DFT results

| formula | space group | case | lab value | theory | remark | result |
|---|---|---|---|---|---|---|
| InCu4Y | F-43m, cubic | - | - | MS-B86bl | doubtful: it includes the strain energy of another functional's geometry | formation energy -0.31 eV per atom |
| ZrTiGe2O8 | I-4m2 | 1 + 1 superlattice | - | r2SCAN meta-GGA | doubtful | hole mass (harmonic mean over directions) 2.267 m_e |
| Ni2AlB2 | Cmmm | - | - | r2SCAN meta-GGA | - | volume 9.1 Å³ per atom |
| InSH | Pm, monoclinic | - | - | MS0 | doubtful: it includes the strain energy of another functional's geometry | formation energy -0.39 eV per atom |
| Ba4SbBiO | I4mm, tetragonal | - | - | MACE-MPA-0 (machine-learned potential) | - | volume 38.4 Å³ per atom |
| Pb2AgMgLa4 | P4/mmm, tetragonal | 1/1 superlattice | - | HSE06 hybrid DFT | - | calculated band gap 0.00 eV |
| TaNbCo3Ru | P2/m | 1 + 1 superlattice | - | DFT (PBEsol) | doubtful | net magnetic moment 0.04 μB per atom |
| ordered ZnSi0.5Ge0.5P2 | Pc, monoclinic | 2/2 superlattice | - | HSE06 hybrid DFT | doubtful: it includes the strain energy of another functional's geometry | formation energy -0.20 eV per atom |
| CoSn2 | I4/mcm | - | volume = 18.42 Å³/atom (diffraction) | DFT (PBEsol) | - | volume 17.7 Å³ per atom |
| CrMnTi4 | Cmmm, orthorhombic | 1/1 superlattice | - | PET-OMat-S (machine-learned potential) | - | shear modulus (Hill average) 19.16 GPa; Young's modulus (Hill average) 54.69 GPa; Poisson's ratio (Hill average) 0.428; longitudinal speed of sound in a polycrystal 5.225 km/s; transverse speed of sound in a polycrystal 1.859 km/s; elastic Debye temperature 255.6 K |
| CuPdTi2Hf2 | Cmm2, orthorhombic | 2/2 superlattice | - | r2SCAN meta-GGA | - | calculated band gap 0.00 eV |
| PrNi2In | Pmma | - | - | MS-PBEl | doubtful: it includes the strain energy of another functional's geometry | formation energy -0.45 eV per atom |
| tetragonal yttrium disilicide | - | - | YSi2 (phase not stated): band gap = 0 eV (metallic, no gap) | DFT-LDA | - | calculated band gap 0.00 eV |
| Al2NiLu | Cmcm, orthorhombic | - | - | SevenNet-l3i5 (machine-learned potential) | - | formation energy -0.67 eV per atom |
| ordered Ga0.5Al0.5Se0.5S0.5 | - | isolated sheet, 2L, θ = 180°, Se atop S | - | DFT-LDA | - | calculated smallest direct gap 2.054 eV |
| Cr3Si-type SnMo3 | - | - | - | HSEsol | - | density of states within about 0.4 eV of the Fermi level 0.459 states/eV per atom |